Calculations on Pt2Rh (space group P-3m1, no. 164) with DFT (PBEsol) yield a basal-plane ρλ of 3.474 10⁻¹⁶ Ω m² and a ρ_0λ along c of 3.723 10⁻¹⁶ Ω m².
With DFT (PBE), we obtain for nickeline (NiAs) (space group P63/mmc, no. 194) a basal-plane ρλ of 8.365 10⁻¹⁶ Ω m² and a ρ_0λ along c of 7.789 10⁻¹⁶ Ω m².
Calculations on AlB2-type HfB2 (space group P6/mmm) with DFT (PBE) yield a basal-plane ρλ of 21.03 10⁻¹⁶ Ω m², a ρ_0λ along c of 22.56 10⁻¹⁶ Ω m², a Poisson's ratio ν_H in the Hill approximation of 0.137, an aggregate compressional wave velocity V_P of 7.200 km/s, an isotropic aggregate V_S of 4.671 km/s and a Debye temperature (elastic) of 709.4 K. When HfB2 (P6/mmm) is measured, the Poisson's ratio is 0.12 (polycrystal) and the Debye temperature is 550 K.
With DFT (PBEsol), we obtain for AlWCO (space group P3m1) (on the lattice of AlWCN) a basal-plane ρλ of 12.24 10⁻¹⁶ Ω m² and a ρ_0λ along c of 25.47 10⁻¹⁶ Ω m².